DFT results

MoTe₂, 2D sheet, ε_yy = +1.6%, other strain components zero, y in-plane and ⊥ shortest lattice vector; LDA; electron effective mass m*: 0.52 m0
Mg₂Pb₃Se₅ (space group I4/mmm, tetragonal), +1.6% [100] uniaxial strain, lateral dimensions fixed; optB88-vdW; electron effective mass m*: 0.22 m0
Pb₃TeO₆ (space group Cmcm, orthorhombic), keeping the Pb₃SeO₆ lattice; LAK; electron effective mass m*: 0.50 m0
LaAl₂BiO₆ (space group R32, rhombohedral); PBE; electron effective mass m*: 0.33 m0
β-BiI, (100)-plane biaxial strain: +2.4%; PBE+D3(BJ); electron effective mass m*: 0.13 m0; vs measured: BiI (C2/m): electron mass = 0.15 m_e (2.6e+18 carriers per cm³, in the basal plane, Shubnikov-de Haas cyclotron mass)
Mg₄CdSe₅ (space group R3m, rhombohedral); PBE+D3(BJ); electron effective mass m*: 0.17 m0
Li₂SbVO₆ (space group R-3, rhombohedral); LDA (remark: doubtful); electron effective mass m*: 1.41 m0
BaSrMgTeO₆ (space group F-43m, cubic); PBE; electron effective mass m*: 0.34 m0
Ga₅AlAs₆ (space group P3m1, trigonal), (0001)-plane biaxial strain: +1.2%; PW91; electron effective mass m*: 0.03 m0
Pb₂HfTiO₆ (space group I4mm, tetragonal), at 5 gigapascals; PBEsol (remark: doubtful); electron effective mass m*: 0.80 m0
ScGaAlN3 (space group Imm2); RPBE; electron effective mass m*: 0.51 m0
Ba₃SrO₄ (space group Pm-3m, cubic); PBE; electron effective mass m*: 0.52 m0
SnPbGeSi₃N₈ (space group Pm, monoclinic), (001)-plane biaxial strain: +1%; PBE; electron effective mass m*: 0.34 m0
BaTaSbO₆ (space group F-43m, cubic); PBE; electron effective mass m*: 0.36 m0
Cd₃Br₄Cl₂ (space group P-1, triclinic), (100)-plane biaxial strain: -3.6%; LDA; electron effective mass m*: 0.26 m0
CdSnO₂ (space group P4mm, tetragonal), keeping the MgSnO₂ lattice; PBE+D3(BJ); electron effective mass m*: 0.33 m0
Zn₄SSe₂Te (space group P3m1, trigonal), (0001)-plane biaxial strain: +0.8%; PBE; electron effective mass m*: 0.10 m0
NaScF4 (space group P-6), +2% biaxial strain in the (11-20) plane, other dimensions held; PBEsol (remark: doubtful); electron effective mass m*: 6.81 m0
Na₂CO₃ (space group C2/m, monoclinic); PBE; electron effective mass m*: 0.61 m0
cubic SrHfO3 (space group Pm-3m), at 3 GPa; BLYP; electron effective mass m*: 0.50 m0
Mg₆S₅Se (space group P3m1, trigonal); LDA; electron effective mass m*: 0.22 m0
Sn₄SSe₃ (space group Pm, monoclinic); vdW-DF-C09; electron effective mass m*: 0.14 m0
ScVAs₂Br₂ (space group Pm, monoclinic), under uniaxial strain of +1.5% in the [010] direction; PBE+D3(BJ) (remark: doubtful); electron effective mass m*: 1.64 m0
Sr2HfZrO6 (space group I4/m), +0.8% biaxial strain in the (001) plane; r2SCAN; electron effective mass m*: 0.66 m0
KBH₈O₇ (space group P-1, triclinic); PBE+D3(BJ) (remark: doubtful); electron effective mass m*: 2.70 m0
Al2PAs (space group R3m); PBEsol; electron effective mass m*: 0.31 m0
GeSiO₄ (space group Fmmm, orthorhombic); PBEsol; electron effective mass m*: 0.53 m0
MgSnS₂ (space group P4mm, tetragonal); SCAN; electron effective mass m*: 0.29 m0
AlB2N3 (space group Cm), at 2 GPa; mBJ; electron effective mass m*: 1.04 m0
CdIn₂Se₂Te₂ (space group Aem2, orthorhombic); PBE; electron effective mass m*: 0.10 m0
AuAlSe₂ (space group Pmn2₁, orthorhombic), under uniaxial strain of -1.2% in the [100] direction; LDA (remark: doubtful: the gap is so narrow that the bands may be inverted); electron effective mass m*: 0.26 m0
Sr₂SnPbO₆ (space group Fm-3m, cubic); r2SCAN; electron effective mass m*: 0.14 m0